Computed values

Q: What does r2SCAN give for In₂GaAsSb₂ [Imm2] ((010) biaxial strain, ε = +3.6%)?
A: The volume is 32 Å³/atom.

Task: estimate the HSE06@PBE result for Li₂NbTaO₆ [R3].
Answer: calculated band gap 6.0 eV

Task: estimate the PBE0@PBE result for HfGeO₄ (hafnium germanate) [P-4m2] (at 4 GPa).
Answer: calculated band gap 3.2 eV

Q: What does GFN1-xTB (tight binding) give for AlP (aluminum phosphide) [Pa-3]?
A: The bulk modulus is 66 GPa.
Experiment gives AlP (F-43m) a bulk modulus of 95 GPa.

Task: estimate the PBE+D3(BJ) result for 1T-hafnium diselenide [P-3m1] ((0001) biaxial strain, ε = +0.75%).
Answer: lattice constant a 3.743 Å, lattice constant c 6.049 Å, density 7.612 g/cm³, mean distance to the nearest neighbour 2.675 Å, shortest distance from Hf to its first shell of neighbours 2.675 Å and longest distance from Hf to its first shell of neighbours 2.675 Å
When unstrained HfSe2 (C6, P-3m1) is measured, a = 3.733, c = 6.146 Å. When unstrained HfSe2 (P-3m1) is measured, the density is 7.46 g/cm³.

Task: estimate the GFN1-xTB (tight binding) result for β-tin [I4₁/amd] ((001) biaxial strain, ε = -3%).
Answer: volume 21 Å³/atom
Experimentally, unstrained Sn (I41/amd) has a volume of 27.06 Å³/atom (298 K, diffraction).

Q: What does LDA give for ScGaO3 [R32] (remark: doubtful)?
A: The hole mass (harmonic mean over directions) is 1.411 m_e.

Q: What does LDA give for NaAgCuF₄ [Pc] (sheared by +6.75% between the [010] and [001] axes) (remark: doubtful)?
A: The magnetic moment is 0.1 μB/atom.

Q: What does PET-OMat-S (machine-learned potential) give for Ni3S4 [Fd-3m] (+3% uniaxial strain along [111])?
A: The volume is 15 Å³/atom.
Measurements on unstrained Ni3S4 (Fd-3m) find a volume of 15.10 Å³/atom (diffraction).

Q: What does MACE-MPA-0 (machine-learned potential) give for ordered Si₀.₅Ge₀.₅ [I-4m2]?
A: The volume is 22 Å³/atom.

Task: estimate the PBEsol result for a sheet of Mo2SeS3 (+1.6% uniaxial strain along a shortest lattice vector).
Answer: calculated smallest direct gap 1.651 eV

Q: What does rev-vdW-DF2 give for TaSnPtS6 [P3m1] (at 2 GPa)?
A: The density of states within about 0.2 eV of the Fermi level is 0.232 states/eV per atom.